trigonal Cd₃SSe₂ [P3m1, #156] by TM -> mh* (harmonic average over directions) 0.296 m_0
monoclinic HfWTe₄ [Cm, #8], with the lattice vectors of WVTe₄ by HSE06 hybrid DFT -> calculated band gap 0.00 eV
hexagonal Ga₃Pd₂U [P6/mmm, #191] by LDA+SOC (remark: not the ground state) -> mean density of states in a window of roughly ±0.2 eV centred on EF 1.310 states/eV per atom, largest local magnetic moment (spin contribution) 1.426 μB, maximum magnitude of the site-projected orbital moment 2.477 μB [expt.: Ga3Pd2U (BaB2Pt3 type, P63/mmc): ordered moment 0.5 μB (for U, neutron diffraction)]
triclinic C₈H₆Br₄ [P-1, #2], under 2 GPa pressure by HSE06+D3 -> longest C–neighbour distance in the first coordination sphere 1.477 angstrom, relative change in volume ΔV/V0 -14.20 %
Ca2HfO4 [I4/mmm] by vdW-DF3-opt2 -> effective mass of electrons 0.47 m_0
orthorhombic Al₂YLaO₆ [Imm2, #44] by r2SCAN meta-GGA -> average volume per atom 10.5 Å³/atom
PdAuSb4 [P4/mmm] by HSE06 hybrid DFT -> calculated band gap 0.00 eV
trigonal AgPtF₆ [P-31c, #163] by r2SCAN meta-GGA -> average volume per atom 13.5 Å³/atom
Mg3RuPd2Sn3 [P-62m] by vdW-DF-cx (remark: doubtful) -> mean density of states in a window of roughly ±0.2 eV centred on EF 0.482 states/eV per atom
SnO2 [Fd-3m] by HSE06 hybrid DFT -> calculated band gap 3.66 eV [expt.: SnO2 (P42/mnm): band gap 3.5 eV (approximate)]
tetragonal PdMoTiTa [P4mm, #99] by mBEEF -> formation enthalpy -0.37 eV per atom
tetragonal MnRhSr₂N [P4/mmm, #123] by DFT (PBEsol) -> calculated band gap 0.00 eV
monoclinic MnV₃O₈ [Cm, #8] by r2SCAN meta-GGA -> formation enthalpy -2.48 eV per atom
tetragonal Ag₅Ti₂ [I4/mmm, #139] by PET-OMat-S (machine-learned potential) -> bulk modulus B 91 GPa
SrLaF5 [P4/mmm] by r2SCAN meta-GGA -> average volume per atom 14.3 Å³/atom
monoclinic diindium trisulfide (In₂S₃) [Cm, #8] by r2SCAN meta-GGA -> average volume per atom 29.1 Å³/atom [expt.: In2S3 (R-3c): volume 21.83 Å³/atom (diffraction)]